We ran PBEsol on MgY₂O₄ [I4/mmm, No. 139] (at 4 GPa) and found that its volume is 11 Å³/atom.
When wurtzite zinc monoxide (+1% uniaxial strain along [0001]) is calculated with PBE, the volume is 12 Å³/atom. As measured, unstrained ZnO (P63mc) has a volume of 11.90 Å³/atom (293 K, diffraction).
When fcc palladium is calculated with TPSS, the volume is 15 Å³/atom. Experimentally, it has a volume of 14.75 Å³/atom (diffraction).
When Sn₃CGe₂ [P3m1, No. 156] is calculated with PET-OMat-S (machine-learned potential), the volume is 25 Å³/atom.
We ran PBE on hcp Pt [P63/mmc] and found that its volume is 16 Å³/atom. When Pt (Fm-3m) is measured, the volume is 15.08 Å³/atom (diffraction).
When NiCu₅ [C2/m, No. 12] is calculated with r2SCAN, the volume is 11 Å³/atom.
When Ta3AlC [Pm-3m] is calculated with PBEsol, the volume is 15 Å³/atom.
We ran LDA on SnS₂ (stannic sulfide) [I4/m, No. 87] (+0.75% uniaxial strain along [001]) and found that its volume is 27 Å³/atom.
We ran SevenNet-0 (machine-learned potential) on Li2IrReO6 [R3] (-2% biaxial strain in the (0001) plane) and found that its volume is 10 Å³/atom.
We ran PBE+U on Li2VCrO4 [C2/c] and found that its volume is 9 Å³/atom.
When NbCrGe [P3m1, No. 156] is calculated with r2SCAN, the volume is 16 Å³/atom.
When PbC₂O₄ (lead(II) oxalate) [P1̄, No. 2] is calculated with rev-vdW-DF2, the volume is 13 Å³/atom.
We ran PET-MAD-S 1.6 (machine-learned potential) on PbSn₄Te₅ [I4/mmm, No. 139] (+1% uniaxial strain along [100]) and found that its volume is 33 Å³/atom.
When CuAlO2 [P4mm] is calculated with MACE-MPA-0 (machine-learned potential), the volume is 12 Å³/atom. Experimentally, CuAlO2 (R-3m) has a volume of 10.04 Å³/atom (diffraction).
We ran PBE on TiWO₅ [Pmn2₁, No. 31] and found that its volume is 14 Å³/atom.
When chalcopyrite AISe is calculated with PBEsol, the volume is 27 Å³/atom. Experiment gives it a volume of 27.00 Å³/atom (diffraction).
When SbI₃ (antimony(III) iodide) [P6₃, No. 173] (-3.6% uniaxial strain along [11-20]) is calculated with rev-vdW-DF2, the volume is 40 Å³/atom. In experiments on unstrained SbI3 (R-3), the volume is 42.20 Å³/atom (diffraction).
When TaReSe₄ [P6̄m2, No. 187] is calculated with PBE+D3(BJ), the volume is 20 Å³/atom.
We ran r2SCAN on Ge2Si3 [R3m] and found that its volume is 21 Å³/atom.
When BaSrTi₂O₆ (BST 50/50) [Cm, No. 8] (-0.5% uniaxial strain along [010]) is calculated with SevenNet-0+D3(BJ) (machine-learned potential), the volume is 13 Å³/atom.
When Ru₂Ir [C2/c, No. 15] is calculated with optB88-vdW, the volume is 14 Å³/atom.
We ran PET-OMat-S+D3(BJ) (machine-learned potential) on GeSi₂N₄ [P2₁/m, No. 11] (-1.6% uniaxial strain along [010]) and found that its volume is 11 Å³/atom.
We ran GFN1-xTB (tight binding) on ordered NbS₁.₅Se₀.₅ [P3m1, No. 156] (at 1.5 GPa) and found that its volume is 16 Å³/atom.
When In₄B₂NSb₅ [P3m1, No. 156] is calculated with PBEsol, the volume is 23 Å³/atom.
We ran PBEsol on VSe (vanadium(II) selenide) [Cmcm, No. 63] and found that its volume is 17 Å³/atom. Experimentally, VSe (P63/mmc) has a volume of 16.59 Å³/atom (diffraction).
We ran rev-vdW-DF2 on BaSnO2 [Pma2] and found that its volume is 20 Å³/atom.
We ran PBE on Ga2O3 [Pbcn] and found that its volume is 10 Å³/atom. Measurements on Ga2O3 (C2/m) find a volume of 10.44 Å³/atom (273 K, diffraction).
When CoNi₃Cu₂Sn₂ [Pm, No. 6] is calculated with MACE-MPA-0 (machine-learned potential), the volume is 13 Å³/atom.
When berlinite aluminum orthophosphate (-2% biaxial strain in the (0001) plane) is calculated with PET-MAD-S 1.6+D3(BJ) (machine-learned potential), the volume is 12 Å³/atom. When unstrained AlPO4 (P3121) is measured, the volume is 12.89 Å³/atom (diffraction).
We ran LDA on NiCu2Al [P2/m] (+2.4% biaxial strain in the (010) plane) and found that its volume is 12 Å³/atom.
We ran PBE on ordered Ge₂.₅Si₀.₅N₄ [I4̄, No. 82] and found that its volume is 11 Å³/atom.
When CsRbBi2F8 [P2/m] (+0.5% biaxial strain in the (010) plane) is calculated with CHGNet 0.3.0 (machine-learned potential), the volume is 20 Å³/atom.